Computed values

formula	symmetry	case	theory	remark	result	lab value
orthorhombic Pb3O4	#55	-	PBEsol	-	volume 19 Å³ per atom	volume = 18.12 Å³/atom (5 K, diffraction)
BaY2Hf4Se12	#12	no spin	r²SCAN+rVV10	-	density 6.01 g/cm³; cohesive energy 5.48 eV/atom	-
Rb2ZnSnO4(100) surface	#29	-	r²SCAN	perhaps lowered by a distortion	surface energy 0.6 J/m²	-
scheelite HfGeO4	-	-	r²SCAN+rVV10	-	electrons' distance to the next band at their edge 0.79 eV; holes' least distance to the next band, among the states near their edge 0.00 eV; hole mass in the lightest direction 2.30 mₑ; hole mass in the heaviest direction 30.52 mₑ; distance from the holes' edge to the other spin's 0.00 eV; holes' distance to the next band at their edge 0.00 eV	-
LaSn2Se2I3	#63	-	r²SCAN	-	bulk modulus 16 GPa	-
Ge4TeSe3	Pmn21	-	the study of doping limits (r²SCAN+rVV10, against HSE06's band edges)	-	n-type doping limit below the conduction-band bottom 0.80 eV; p-type doping limit above the valence-band top -0.47 eV; lower doping limit -0.47 eV	-
Zr3N4	#176	-	r²SCAN	-	calculated least direct gap 2.82 eV	Zr3N4 (cubic Th3P4 type, I-43d): band gap = 1.6 eV (direct; spectroscopy combined with theory, soft X-ray spectroscopy)
NdB6	#221	-	the RPA on formation and cohesion (on r²SCAN's orbitals)	-	formation energy by the RPA -0.43 eV per atom	formation enthalpy = -0.484 eV per atom (at 298 K)
ordered Bi2Se2.5S0.5	#12	-	r²SCAN+rVV10	-	bulk modulus 34 GPa	-
YAl12	#176	-	r²SCAN	-	net moment 0.0 μB per atom	-
Y2Se3	#166	-	an optimally tuned hybrid (PBE-based, with a spin-orbit correction)	-	calculated excess of the least direct gap over the band gap, by the optimally tuned hybrid 0.65 eV	-
TaSi2	#139	-	r²SCAN	-	volume 14 Å³ per atom	TaSi2 (P6422): volume = 14.47 Å³/atom (diffraction)
cinnabar-type HgSe	P3221	-	r²SCAN	-	volume 28 Å³ per atom	HgSe (F-43m): volume = 28.07 Å³/atom (diffraction)
ZnO2(101) surface	#58	-	r²SCAN	-	ionization potential 5.3 eV	-
Ba3AlO4F(101) surface	#140	-	r²SCAN+rVV10	about 2.0 eV less on a face of like energy	semilocal ionisation energy 4.73 eV; semilocal electron affinity 0.26 eV	-
Ti6AlSnO	#31	-	r²SCAN	-	volume 16 Å³ per atom	-
CsSiAsTe	#2	-	r²SCAN	-	net moment 0.0 μB per atom	-
La2ZrO5	#62	-	PBEsol ΔSCF, scaled to measurement	-	estimated energy of Ce³⁺'s lowest 4f-5d absorption 2.44 eV	-
RbTl2BiSe3	#198	-	r²SCAN+rVV10	-	net moment 0.0 μB per atom	-
Cd2ZnTe3	#9	-	G0W0@r²SCAN (with r²SCAN's spin-orbit coupling added)	-	calculated least direct gap by G0W0 with spin-orbit coupling 1.74 eV; calculated excess of the least direct gap over the band gap by G0W0 with spin-orbit coupling 0.00 eV	-
KBa2Ge3SbSe	#42	-	r²SCAN+rVV10	-	density 4.79 g/cm³; cohesive energy 3.83 eV/atom	-
Cu5TeS3	R3m	-	r²SCAN	-	energy of formation -0.2 eV per atom	-
Mo2CCl2(0001) surface	#164	-	r²SCAN+rVV10	-	surface energy 0.2 J/m²	-
NaCdIn3(P2S6)3	#146	-	HSE06	-	calculated band gap 2.5 eV	-